* AlSb in P4₂/mnm, #136: HSE06 volume 31 Å3/atom; vs measured: AlSb (F-43m): volume 28.86 Å³/atom (diffraction)
* ScZrCo2 in Cmmm: r2SCAN volume 16 Å3/atom
* Ba₂ZnTe₂F₂ in P-4m2, #115: PBEsol elastic constant C13 35.48 GPa, elastic constant C33 49.09 GPa, elastic constant C44 30.51 GPa, polycrystalline Poisson's ratio ν (Hill average) 0.276, longitudinal acoustic velocity (polycrystalline average) 3.631 km s⁻¹, transverse sound velocity vt of the polycrystalline aggregate 2.018 km s⁻¹
* MgLaPd2 in R-3m: MS-B86bl ΔHf -0.7 eV per atom
* Ti₃NbCN₃ in P4/mmm, #123: GFN1-xTB (tight binding) volume 9 Å3/atom
* SrCd₃Ga in I4mm, #107: r2SCAN (remark: without LO-TO splitting) maximum zone-center phonon frequency (no LO-TO splitting) 178 cm⁻¹
* Hg₂GeTe₄ in I-42m, #121: r2SCAN directional harmonic mean hole mass ⟨1/mh*⟩⁻¹ 0.177 m0; vs measured: Hg2GeTe4 (I-4): hole mass 0.21 m_e (polycrystal, 323 K, density-of-states mass from Seebeck and Hall data)
* Y₂AuO₂ in I4/mmm, #139: r2SCAN electronic DOS in a window of about ±0.2 eV centered on the Fermi energy 0.174 states/eV per atom
* HgCdS₂ in Cm, #8: r²SCAN+rVV10 ΔHf -0.5 eV per atom
* MoAu₈ in I4/mmm, #139: rVV10 magnetization M 0.3 μB per atom
* CaScCu₂Ge₂ in P-3m1, #164: vdW-DF3-opt2 ΔHf -0.6 eV per atom
* ZnLi₂SiS₄ in Pmn2₁, #31: PBEsol theoretical energy band gap 2.8 eV; vs measured: ZnLi2SiS4 (orthorhombic): band gap 3.9 eV
* Ti₃RuAl₃Sn₂ in P-62m, #189: LDA electronic DOS in a window of about ±0.2 eV centered on the Fermi energy 0.763 states/eV per atom
* NaSr₂LaSe₄ in P2/m, #10, -1.5% biaxial strain in the (001) plane: r2SCAN cell length a 7.407 angstrom, unit cell dimension b 4.340 angstrom, unit-cell parameter c 7.618 angstrom, mass density 4.667 g/cc, average nearest-neighbor distance 3.023 angstrom, d_min(Se–first shell) 2.986 angstrom
* TaVGa₂ in Pm, #6: HSE06 electronic DOS in a window of about ±0.4 eV centered on the Fermi energy 0.243 states/eV per atom
* TaTiC in Cm, #8: HISS volume 13 Å3/atom
* LuNi in Pm-3m, #221, on the lattice of ScNi: r²SCAN+rVV10 magnetization M 0.0 μB per atom
* WC-type RuB: MS2 electronic DOS in a window of about ±0.2 eV centered on the Fermi energy 0.254 states/eV per atom, mean Fermi velocity ⟨vF⟩ 7.012 10⁵ m/s, Drude plasma energy ħω_p averaged over directions 5.913 eV, intraband plasma energy for polarisation parallel to the basal plane 6.745 eV, intraband plasma frequency ωp (E ∥ c) 3.727 eV, mean ρ0 × λ over crystal directions 10.54 10⁻¹⁶ Ω m²
* cubic perovskite BaNbO₃: HISS volume 13 Å3/atom; vs measured: volume 13.18 Å³/atom (diffraction)
* ZnSnAs₂ in R3m, #160: PBEsol volume 25 Å3/atom; vs measured: ZnSnAs2 (I-42d): volume 25.04 Å³/atom (diffraction)
* BaSrTaNbO7 in P1: r2SCAN mass density 4.860 g/cc, average nearest-neighbor distance 1.969 angstrom, cell length a 5.595 angstrom, unit cell dimension b 6.373 angstrom, unit-cell parameter c 6.402 angstrom, mean nearest-neighbour (NN) distance of strontium for a coordination number of 6 2.520 angstrom
* Hf2CSe in R3m: MACE-MPA-0 (machine-learned potential) volume 16 Å3/atom
* Heusler YAu₂In: WC lowest zone-center optical phonon frequency (negative if imaginary) 75.17 cm⁻¹
* LiFe₂IO₆ in R3, #146: CAM-B3LYP theoretical minimum direct band gap 6.220 eV, max. atomic spin moment ms 4.082 μ_B